r²SCAN gives Cd substituting for Zn in ZnGeO3 (space group Pnma) (1 in 8) a substitution energy of 0.89 eV. r²SCAN predicts that a Cd dopant on an Ag site in rhombohedral Cs₃K₂AgSb₂ (cesium potassium silver antimonide) (space group R-3m, no. 166) (1/4 substitution) has a lattice constant a of 6.307 Å, a lattice constant c of 29.59 Å, a mean distance from the doped site to its 2 nearest neighbours of 2.728 Å and a change in volume per atom of 1.515 %. GGA-PBEsol predicts that a Pt dopant on a Pd site (next to 5 Mn and 9 Pd) in tetragonal Mn-Pd compound Mn₂Pd₃ (space group I4/mmm, no. 139) (Pt doping level: 16.7%) (remark: not the ground state; doubtful: the cells may differ in a second way, such as a distortion that only some of them made, so their differences needn't come from the stated change) has a density of states within about 0.4 eV of the Fermi level of 0.606 states/eV per atom and a spin polarisation near the Fermi level of 4.92 %. HSE06 gives a neutral Fe vacancy (site 1 of 2) in YFe6Ga6 (space group Immm) (26-atom cell) a density of states within about 0.4 eV of the Fermi level of 0.357 states/eV per atom, a spin polarisation near the Fermi level of -12.25 %, a net spin moment of the cell of 28.23 μB and a largest spin moment on one atom of 2.897 μB. HSE06 gives the (010) surface of NiCu4Al2 (space group Cm) (8.9 Å film) (remark: doubtful: it includes the strain energy of another functional's geometry) a surface energy of 1.59 J/m². HSE06 gives a (11-20)-oriented surface of hexagonal MnPtGe (manganese platinum germanide) (space group P-6m2, no. 187) (8.5 Å thin film) a computed band gap of 0.00 eV. r²SCAN predicts that the neutral Ca self-interstitial in orthorhombic Na₃Ca₂BiO₆ (sodium calcium bismuth oxide) (space group Fddd, no. 70) (supercell size: 24 atoms, reference: pure elements) (remark: doubtful) has a formation energy of -2.15 eV. GGA-PBEsol gives the (100) surface of CoNi2Zn (space group I4/mmm) (7.1 Å film) a work function of 4.80 eV. MACE-MPA-0 (machine-learned potential) predicts that monoclinic Zr₅NbBC₄ (space group C2/m, no. 12) has a bulk modulus of 218 GPa. HSEsol+SOC gives a (110)-oriented surface of tetragonal Ba-La-Au compound Ba₂LaAu (space group P4mm, no. 99) (13.8 Å thin film) a density of states within about 0.2 eV of the Fermi level of 1.058 states/eV per atom. PET-OMAD-S (machine-learned potential) gives a neutral Au monovacancy (site 2 of 3) in orthorhombic Au-Cu compound Au₅Cu₃ (space group Cmmm, no. 65) (supercell of 32 atoms, under gold-rich conditions) a formation energy of 1.02 eV. vdW-DF-cx predicts that hexagonal Bi₂Si₃O₉ (space group P6₃/m, no. 176) (remark: doubtful: it includes the strain energy of another functional's geometry) has a formation energy of -2.38 eV per atom. MACE-MPA-0 (machine-learned potential) gives triclinic CaSi₂O₅ a formation energy of -3.02 eV per atom. Measurements on CaSi2O5 (P-1) find a formation enthalpy of -2483 kJ/mol (by high-temperature oxide melt calorimetry). r²SCAN gives Co11IrPd12 (space group P3m1) a density of states within about 0.4 eV of the Fermi level of 0.811 states/eV per atom, a spin polarisation near the Fermi level of -61.89 % and a largest spin moment on one atom of 2.192 μB. HSE06 gives a Ga dopant on a Si site (6-fold site) in monoclinic HfGe₂Si₃N₈ (space group C2/m, no. 12) (1/6 substitution) (remark: doubtful: it includes the strain energy of another functional's geometry) a substitution energy of 3.22 eV. r²SCAN gives a neutral In antisite on the Fe site in cubic Nb-Fe-In compound NbFe₂In (space group Fm-3m, no. 225) (supercell size: 32 atoms, reference: pure elements) (remark: doubtful: it includes the strain energy of another functional's geometry) a formation energy of 1.84 eV. r²SCAN predicts that a (10-10)-oriented surface of rhombohedral PdNiF₆ (palladium nickel fluoride) (space group R-3, no. 148) (4.3 Å thin film) (remark: doubtful) has a net magnetic moment of 0.42 μB per atom. HSE06 gives monoclinic Sc₂In₂Al₂GaN₇ (space group Cm, no. 8) a density of 6.031 g/cm³, a mean distance to the nearest neighbour of 2.085 Å, a lattice constant a of 9.848 Å, a lattice constant b of 4.446 Å, a lattice constant c of 6.879 Å and a β of the conventional cell of 98.25 °. PET-OMat-S (machine-learned potential) gives a Te dopant on an I site (next to 1 Ca and 2 Sr) in monoclinic ordered Sr₀.₅Ca₀.₅I₂ (space group P2/m, no. 10) (1/16 substitution) (remark: doubtful: it includes the strain energy of another functional's geometry) a substitution energy of 2.21 eV. SevenNet-0 (machine-learned potential) predicts that orthorhombic Sn₄As₃Se (space group Cmmm, no. 65) has a volume of 25.2 Å³ per atom. LDA gives Ta2Te2Se (space group C2/m) a density of states within about 0.2 eV of the Fermi level of 0.401 states/eV per atom. GGA-PBEsol predicts that a neutral Al monovacancy (4-fold site) in monoclinic ordered MgIn₀.₅Al₁.₅O₄ (space group C2/m, no. 12) (supercell size: 28 atoms, reference: pure elements) has a formation energy of 12.15 eV. SevenNet-l3i5 (machine-learned potential) gives a neutral Co antisite on the Fe site (site 1 of 3) in cubic Fe-Co-Pt compound Fe₁₄CoPt (space group Pm-3m, no. 221) (supercell size: 32 atoms, reference: pure elements) a formation energy of -0.20 eV. AM05 gives a Ta dopant on an Al site (6-fold site) in trigonal Pt-Al compound Pt₂Al₃ (space group P-3m1, no. 164) (1/18 substitution) a density of states within about 0.4 eV of the Fermi level of 0.246 states/eV per atom. HSE06 predicts that a (100)-oriented surface of tetragonal Sc₅GeTe₄ (space group I4/m, no. 87) (9.1 Å thin film) has a computed band gap of 0.00 eV. r2SCAN+rVV10 predicts that Sn2NiF6 (space group P-3) has a lattice constant a of 5.801 Å, a lattice constant c of 4.267 Å, a density of 5.476 g/cm³, a mean distance to the nearest neighbour of 2.079 Å and a mean spacing of the layers of 4.267 Å. GGA-PBEsol predicts that trigonal ordered Hf₀.₅Ti₀.₅N (space group P-3m1, no. 164) has a volume of 10.4 Å³ per atom. r²SCAN predicts that a (110)-oriented surface of tetragonal GaSn₂Sb (gallium tin antimonide) (space group I-42d, no. 122) (4.5 Å thin film) has a surface energy of 0.59 J/m². r2SCAN+SOC gives a neutral Ti monovacancy (13-fold site) in rhombohedral Zr₆Ti₁₂O (zirconium titanium oxide) (space group R-3m, no. 166) (supercell size: 38 atoms, reference: pure elements) (remark: doubtful: it includes the strain energy of another functional's geometry) a formation energy of 2.24 eV. AM05 gives a neutral Ta vacancy in TaGe2 (space group P3112) (27-atom cell) a density of states within about 0.4 eV of the Fermi level of 0.327 states/eV per atom. PET-MAD-S 1.6+D3(BJ) (machine-learned potential) predicts that a (110)-oriented surface of monoclinic ordered FrBr₀.₄I₀.₆ (space group C2/m, no. 12) (10.1 Å thin film) has a surface energy of 0.21 J/m². SevenNet-0 (machine-learned potential) gives a neutral Cd-on-Mg antisite (site 1 of 3) in Mg3Cd3S4Te2 (space group Pm) (48-atom cell, from the pure elements) a formation energy of 1.26 eV.